DFT results

optB88-vdW predicts that SrCl2 (Pnnm, no. 58) (same cell size and shape as CaCl2) has a calculated smallest valence-to-conduction band gap at the same k-point of 5.487 eV. When unstrained SrCl2 (Fm-3m) is measured, the band gap is 7.5 eV (Cl K and L2). DFT-r2SCAN predicts that cubic La2O3 (Ia-3) has a calculated smallest valence-to-conduction band gap at the same k-point of 4.071 eV. As measured, La2O3 (C-form, Ia-3) has an optical gap of 5.6 eV (film, onset of strong absorption, UV absorption edge). DFT-HSE06 gives tetragonal SiS2 (I-42d) a calculated smallest valence-to-conduction band gap at the same k-point of 3.945 eV. HSE06@PBE predicts that Ga2AsP (Cm, no. 8) (uniaxial [001] strain of +1%) has a calculated smallest valence-to-conduction band gap at the same k-point of 1.855 eV. Experimentally, GaP0.5As0.5 (alloy, F-43m) has a smallest direct gap of 2.04 eV (polycrystal, 1e+17 carriers per cm³, 300 K, electroreflectance). WC gives In2ScAlN4 (I-4) (on the lattice of In2GaAlN4) a calculated smallest valence-to-conduction band gap at the same k-point of 2.205 eV. DFT-PBE gives beta-MoSi2 (P6_222, no. 180) (remark: doubtful: the gap is so narrow that the bands may be crossed or inverted) a calculated smallest valence-to-conduction band gap at the same k-point of 0.518 eV. HSE06@PBE predicts that ilmenite-type NaNbO3 (R-3) (-2% uniaxial strain along [11-20]) has a calculated smallest valence-to-conduction band gap at the same k-point of 5.982 eV. Measurements on unstrained NaNbO3 (Pbcm) find a smallest direct gap of 4.45 eV (295 K, spectroscopic ellipsometry). DFT-HSE06 predicts that PbBr2 (Cmce) has a calculated smallest valence-to-conduction band gap at the same k-point of 3.304 eV. Experimentally, PbBr2 (Pnma) has an optical gap of 3.97 eV (8 K, polarized reflectance).